compound	space group	system	expt.	functional	remark	result
monoclinic SrTa$_2$As$_2$O$_{11}$	Cm, monoclinic	-	-	rSCAN	-	theoretical band gap E$_g$ 3.55 eV
trigonal AuGe$_4$	P3$_1$21, trigonal	at the lattice parameters of IrGe$_4$	-	PBEsol	-	density of states within about 0.4 eV of the Fermi energy 0.391 states/eV per atom
orthorhombic K$_2$TlPO$_4$	Imm2, orthorhombic	biaxial ε$_∥$ = +1.5%, (001) plane	-	PBEsol	doubtful	m$_h$* (harmonic average over directions) 1.392 m_0
Pt2SnGeSe2	P21	-4.5% biaxial strain in the (001) plane, other dimensions held	-	r2SCAN	-	theoretical band gap E$_g$ 0.67 eV
rhombohedral GaSiP	R3m, rhombohedral	-	-	PET-OMat-S (machine-learned potential)	-	bulk modulus B$_0$ 80 GPa
rhombohedral VWO$_2$	R$\bar{3}$m, rhombohedral	-	-	r2SCAN	-	density of states within about 0.2 eV of the Fermi energy 0.718 states/eV per atom; average band velocity magnitude at E$_F$ 3.248 10⁵ m/s
orthorhombic IrCuS$_4$	Cmmm, orthorhombic	-	-	HSE06	doubtful: it relaxed to a cell whose proportions differ from the given one's by over 8%	theoretical band gap E$_g$ 0.00 eV
monoclinic MoSeTe	C2/m, monoclinic	-	-	vdW-DF3-opt1	-	enthalpy of formation -0.26 eV atom⁻¹
VCoSi	Pnma	-	volume = 12.23 Å³/atom (293 K, diffraction)	SevenNet-l3i5 (machine-learned potential)	-	cell volume per atom 12.1 A^3/atom
stannite Cu2ZnSiTe4	I-42m	+1.6% biaxial strain in the (001) plane	-	HSE06	-	cell volume per atom 27.3 A^3/atom
monoclinic FeCo$_3$Pt	P2$_1$/m, monoclinic	biaxial ε$_∥$ = -0.75%, (001) plane	-	EAM (force field)	-	strain energy per atom 0.560 meV per atom; mean in-plane stress σ$_∥$ (positive = tensile) -1.081 GPa
hexagonal Ti$_4$GaC$_2$Se	P$\bar{6}$m2, hexagonal	-	-	HSE06	-	density of states within about 0.2 eV of the Fermi energy 0.190 states/eV per atom